Simulation summary

LDA run on t-ZrO2, +2% uniaxial strain along [110] finished: volume = 11.0 Å³ per atom [observed: unstrained ZrO2 (P42/nmc): volume = 11.13 Å³/atom (diffraction)]
PET-OMAD-S (machine-learned potential) run on In2GaPSb2 (space group I-4m2) finished: elastic constant C44 = 32.51 GPa, Poisson's ratio (Hill average) = 0.289, Vickers hardness (empirical estimate) = 3.720 GPa, longitudinal speed of sound in a polycrystal = 3.914 km/s, transverse speed of sound in a polycrystal = 2.133 km/s, elastic Debye temperature = 229.7 K
LDA (VWN) run on Mg3ZnO4 (space group Pm-3m) finished: calculated smallest direct gap = 3.364 eV
r²SCAN run on niobium silicide (Nb2Si) (space group P-3m1) finished: density of states within about 0.2 eV of the Fermi level = 0.477 states/eV per atom, mean Fermi velocity = 5.625 10⁵ m/s, shear modulus (Hill average) = 45.52 GPa, Young's modulus (Hill average) = 124.4 GPa, elastic constant C11 = 213.0 GPa, elastic constant C12 = 106.7 GPa
PBEsol on HSE06 bands + SOC run on zinc-blende AlAs finished: electron mobility at 300 K (mean over directions) = 460.1 cm²/(V s), electron mobility at 300 K (along the stress) = 460.1 cm²/(V s), electron mobility at 300 K (across the stress, on average) = 460.1 cm²/(V s), hole mobility at 300 K (mean over directions) = 188.0 cm²/(V s), hole mobility at 300 K (along the stress) = 188.0 cm²/(V s), hole mobility at 300 K (across the stress, on average) = 188.0 cm²/(V s) [observed: electron mobility = 280 cm²/(V s) (300 K, Hall mobility, highest experimental value), hole mobility = 105 cm²/(V s) (300 K)]
r²SCAN run on CsKH2F4 (space group I422) finished: energy of formation = -2.40 eV per atom
r²SCAN run on YGa2 intermetallic (space group P6/mmm) finished: density of states within about 0.2 eV of the Fermi level = 0.354 states/eV per atom, mean Fermi velocity = 6.856 10⁵ m/s, Drude plasma energy (mean over directions) = 4.782 eV, Drude plasma energy (in the basal plane) = 5.043 eV, Drude plasma energy (along c) = 4.211 eV, resistivity times mean free path, ρλ (mean over directions) = 15.55 10⁻¹⁶ Ω m²
AM05 run on zinc-blende ZnSe, at 2 GPa finished: mean electron mass = 0.10 electron masses [observed: ZnSe (cubic, F-43m) at ambient pressure: electron mass = 0.16 m_e]